Calculated properties

* cubic SrTiO3 in Pm-3m, -1% biaxial strain in the (111) plane: GW (G₀W₀@PBE) calculated smallest direct gap 3.667 eV; vs experiment: unstrained SrTiO3 (cubic perovskite, Pm-3m): smallest direct gap = 3.75 eV
* tetragonal LaVO4 in I41/amd: PBE+U calculated smallest direct gap 3.192 eV
* thortveitite-type Cd2As2O7, -1.2% strain applied along the [001] axis: PBEsol+D3 calculated smallest direct gap 1.908 eV
* β-MoSi2: HSEsol calculated smallest direct gap 1.125 eV
* InAs in P63mc, keeping the InP lattice: PBE0 calculated smallest direct gap 1.867 eV; vs experiment: InAs (wurtzite, P63mc): band gap = 0.44 eV (nanostructure, 300 K, polarized photocurrent spectroscopy)
* KNO3 in R3m, +1% strain applied along the [1-100] axis: HSE06@PBE calculated smallest direct gap 5.087 eV
* Ga4Al2P5As in Pmm2, -1% strain applied along the [010] axis: PBE0@PBE calculated smallest direct gap 2.835 eV
* In5GaSe5S in P3m1, +1.5% strain applied along the [1-100] axis: HSE06@PBE calculated smallest direct gap 0.703 eV
* Mg4CdO5 in Immm: PBEsol calculated smallest direct gap 2.766 eV
* AsTaO4 in Pmn21: rSCAN calculated smallest direct gap 2.488 eV
* GaAl2N3 in P-3m1, +3.6% biaxial strain in the (10-10) plane: GW (G₀W₀@PBEsol) calculated smallest direct gap 4.732 eV; vs experiment: GaAl2N3 (alloy, P63mc): band gap = 4.87 eV (film, optical transmittance and reflectance)
* CdIn2Se2Te2 in C2, +3% uniaxial strain along [100]: LDA calculated smallest direct gap 0.689 eV
* AuBiSSe in R3m, at p = 3 GPa: PBEsol calculated smallest direct gap 1.453 eV
* InGa4AlP6 in R3, +1% isotropic strain within the (0001) plane: HSE06@PBE calculated smallest direct gap 1.921 eV
* Al4Te2SeS in P3m1, -3% biaxial strain in the (0001) plane: GW (G₀W₀@PBEsol) calculated smallest direct gap 2.218 eV
* ordered AlP0.5As0.5 in P3m1: GW (G₀W₀@PBE) calculated smallest direct gap 2.584 eV
* CdZnTe2 in R3m, -1.5% biaxial strain in the (0001) plane: r2SCAN calculated smallest direct gap 1.450 eV
* LuNbO4 in P-4m2: B3LYP calculated smallest direct gap 3.775 eV
* Ba3Pb3Nb4S16 in C2/m: PBEsol calculated smallest direct gap 1.559 eV
* ordered NaAuSe0.5Te0.5 in P4mm: HSE06 calculated smallest direct gap 0.180 eV
* ordered Sc0.25In0.375Al0.375N in Cmm2, strained +2.25% in shear between [100] and [001]: HSE06 calculated smallest direct gap 2.620 eV
* wolframite-type ScTaO4, biaxially strained by -4.5% in the (001) plane, cell otherwise fixed: HSE06 calculated smallest direct gap 5.795 eV
* rock-salt CsCl, uniaxial ε_[111] = +1%, ε⊥ = 0: HSE06@PBE calculated smallest direct gap 6.317 eV; vs experiment: unstrained CsCl (CsCl type, Pm-3m): band gap = 8.3 eV (mostly low-temperature values)
* TiSiO4 in Cmmm, on the lattice of SnSiO4: GW (G₀W₀@PBE) calculated smallest direct gap 2.632 eV